{"formula": "VTi3CN3", "sg": "Amm2", "xc": "SCAN", "density of states within about 0.2 eV of the Fermi level [states/eV per atom]": 0.411}
{"formula": "NbWCo6", "sg": "P-6m2", "case": "-2.4% biaxial strain in the (0001) plane", "xc": "LDA (VWN)", "density of states within about 0.2 eV of the Fermi level [states/eV per atom]": 0.944}
{"formula": "Ni", "xc": "GGA-PBE", "density of states within about 0.2 eV of the Fermi level [states/eV per atom]": 1.603, "mean Fermi velocity [10⁵ m/s]": 2.914, "spin polarisation near the Fermi level [%]": -78.65, "largest spin moment on one atom [μB]": 0.647, "measured": "ordered moment = 0.6 μB (for Ni, reduced to saturation at 0 K)"}
{"formula": "PbSn2P2", "sg": "P-4m2", "xc": "GGA-PBE", "remark": "doubtful", "density of states within about 0.2 eV of the Fermi level [states/eV per atom]": 0.491}
{"formula": "SrCuO2", "sg": "P4/mmm", "case": "on the lattice of CaCuO2", "xc": "GGA-PBEsol", "density of states within about 0.2 eV of the Fermi level [states/eV per atom]": 0.174, "mean Fermi velocity [10⁵ m/s]": 6.771, "shear modulus (Hill average) [GPa]": 101.6, "Young's modulus (Hill average) [GPa]": 260.1, "elastic constant C11 [GPa]": 403.3, "elastic constant C12 [GPa]": 173.8}
{"formula": "NbSiC2", "sg": "P3m1", "xc": "GGA-PBE", "density of states within about 0.2 eV of the Fermi level [states/eV per atom]": 0.242}
{"formula": "AlB3N2P2", "sg": "P3m1", "xc": "LDA", "density of states within about 0.2 eV of the Fermi level [states/eV per atom]": 0.226}
{"formula": "TiYO3", "sg": "R3c", "xc": "r²SCAN", "density of states within about 0.2 eV of the Fermi level [states/eV per atom]": 0.266, "spin polarisation near the Fermi level [%]": 99.98, "largest spin moment on one atom [μB]": 0.621, "measured": "TiYO3 (Pnma): ordered moment = 0.753 μB (for Ti, 2 K, neutron powder diffraction)"}
{"formula": "WHfS2Se2", "sg": "P3m1", "xc": "PBE+D3(BJ)", "density of states within about 0.2 eV of the Fermi level [states/eV per atom]": 0.168}
{"formula": "MoSeTe", "sg": "P3m1", "xc": "optB88-vdW", "remark": "doubtful", "density of states within about 0.2 eV of the Fermi level [states/eV per atom]": 0.351}
{"formula": "GaBAsSb", "sg": "R3m", "xc": "GGA-PBE", "remark": "doubtful", "density of states within about 0.2 eV of the Fermi level [states/eV per atom]": 0.350}
{"formula": "Zn3Cu3P4", "sg": "P-43m", "xc": "LDA", "density of states within about 0.2 eV of the Fermi level [states/eV per atom]": 0.365}
{"formula": "3R-TaS2", "case": "started as R3m (form 1)", "xc": "r²SCAN+rVV10", "density of states within about 0.2 eV of the Fermi level [states/eV per atom]": 0.699, "mean Fermi velocity [10⁵ m/s]": 2.873}
{"formula": "Ga3PAsBi", "sg": "Imm2", "case": "on the lattice of In3PAsBi", "xc": "LDA", "remark": "doubtful", "density of states within about 0.2 eV of the Fermi level [states/eV per atom]": 0.097}
{"formula": "W2NbTaC4", "sg": "P2/m", "case": "-0.5% biaxial strain in the (100) plane", "xc": "r²SCAN", "density of states within about 0.2 eV of the Fermi level [states/eV per atom]": 0.384, "energy relative to the unstrained cell [meV/atom]": 1.043, "mean in-plane stress, positive in tension [GPa]": -3.051}
{"formula": "In2Al2NAs2Sb", "sg": "Pmm2", "xc": "GGA-PBE", "density of states within about 0.2 eV of the Fermi level [states/eV per atom]": 0.084}
{"formula": "Cu4PtPdCo2", "sg": "P4mm", "xc": "WC", "density of states within about 0.2 eV of the Fermi level [states/eV per atom]": 0.747, "spin polarisation near the Fermi level [%]": -49.78, "largest spin moment on one atom [μB]": 1.766}
{"formula": "NiCoFe2", "sg": "P2/m", "case": "-1% uniaxial strain along [010]", "xc": "GGA-PBEsol", "density of states within about 0.2 eV of the Fermi level [states/eV per atom]": 1.000, "mean Fermi velocity [10⁵ m/s]": 2.650, "spin polarisation near the Fermi level [%]": -61.42, "largest spin moment on one atom [μB]": 2.528, "energy relative to the unstrained cell [meV/atom]": 0.266, "uniaxial stress, positive in tension [GPa]": -0.447}
{"formula": "InAg", "sg": "P4/mmm", "case": "-0.5% biaxial strain in the (100) plane", "xc": "LDA", "density of states within about 0.2 eV of the Fermi level [states/eV per atom]": 0.333, "mean Fermi velocity [10⁵ m/s]": 11.93}
{"formula": "A15 AuNb3", "case": "+4.5% uniaxial strain along [110], other dimensions held", "xc": "GGA-PBEsol", "density of states within about 0.2 eV of the Fermi level [states/eV per atom]": 1.459, "energy relative to the unstrained cell [meV/atom]": 27.07, "uniaxial stress, positive in tension [GPa]": 11.33}
{"formula": "In3Au3Co2", "sg": "P3m1", "case": "+1.5% uniaxial strain along [0001]", "xc": "LDA", "density of states within about 0.2 eV of the Fermi level [states/eV per atom]": 0.527, "spin polarisation near the Fermi level [%]": -18.90, "largest spin moment on one atom [μB]": 1.534, "uniaxial stress, positive in tension [GPa]": 0.167}
{"formula": "rutile NbO2", "sg": "P42/mnm", "xc": "GGA-PBEsol", "density of states within about 0.2 eV of the Fermi level [states/eV per atom]": 0.504, "shear modulus (Hill average) [GPa]": 98.55, "Young's modulus (Hill average) [GPa]": 261.8, "elastic constant C11 [GPa]": 338.5, "elastic constant C12 [GPa]": 257.8, "elastic constant C13 [GPa]": 184.6, "measured": "NbO2 (tetragonal, I41/a): shear modulus = 97.7 GPa (298 K, Hill average from single-crystal constants, ultrasonic pulse)"}
{"formula": "Mn2CsP2", "sg": "I4/mmm", "case": "+1.6% biaxial strain in the (001) plane", "xc": "PW91", "density of states within about 0.2 eV of the Fermi level [states/eV per atom]": 0.771, "spin polarisation near the Fermi level [%]": -74.08, "largest spin moment on one atom [μB]": 1.741, "energy relative to the unstrained cell [meV/atom]": 3.428, "mean in-plane stress, positive in tension [GPa]": 1.608, "measured": "Mn2CsP2 (I4/mmm): ordered moment = 2.94 μB (for Mn, at 3.5 K, by neutron diffraction, on a powder)"}
{"formula": "PdFe7", "sg": "Cmmm", "xc": "LDA", "density of states within about 0.2 eV of the Fermi level [states/eV per atom]": 0.942, "spin polarisation near the Fermi level [%]": 4.78, "largest spin moment on one atom [μB]": 2.697}